First-principles data

compound  space group  functional  remark  highest zone-center phonon frequency [cm-1]  experimental value
hexagonal Ti$_2$InC  P6$_3$/mmc  RPBE  without LO-TO splitting  609  -
corundum-type Mg$_4$Ta$_2$O$_9$  -  r²SCAN, harmonic  without LO-TO splitting  818  highest zone-centre phonon 823 cm⁻¹ (powder, 84 K, Raman scattering)
cubic SiP$_2$O$_7$  Pa$\bar{3}$  r²SCANh  without LO-TO splitting  1381  highest zone-centre phonon 1234 cm⁻¹ (cubic, polycrystal, Ag mode, Raman spectroscopy)
tetragonal CaWO$_4$  I4$_1$/a  HSE06+D3  without LO-TO splitting  957  highest zone-centre phonon 912 cm⁻¹ (scheelite, single crystal, Raman, Ag mode)
palmierite-type Ba$_3$V$_2$O$_8$  -  B3LYP  without LO-TO splitting  878  -
rhombohedral Cs$_4$PbBr$_6$  -  AM05  without LO-TO splitting  117  Cs4PbBr6 (R-3c): highest zone-centre phonon 126 cm⁻¹ (film, Raman spectroscopy)
Cu2ZnSnSe4  I-42m  BLYP  without LO-TO splitting  198  Cu2ZnSnSe4 (I-4): highest zone-centre phonon 236 cm⁻¹ (powder, Raman)
perovskite KCuF$_3$  I4/mcm  SCAN  without LO-TO splitting  525  -
rhombohedral CrBr$_3$  -  B3LYP  it relaxed far from the starting structure; without LO-TO splitting  298  highest zone-centre phonon 278 cm⁻¹ (rhombohedral BiI3 type, single crystal, Raman spectroscopy)
rhombohedral Sb$_2$Te$_3$  R$\bar{3}$m  PBEsol, harmonic, on the crystal relaxed again in that  without LO-TO splitting  166  highest zone-centre phonon 165 cm⁻¹ (rhombohedral, Raman spectroscopy)
NaCl-type LiH  -  HSE06  without LO-TO splitting  607  highest zone-centre phonon 590.4 cm⁻¹ (zone-centre TO phonon)
tetragonal BiOI  P4/nmm  MS2  without LO-TO splitting  448  -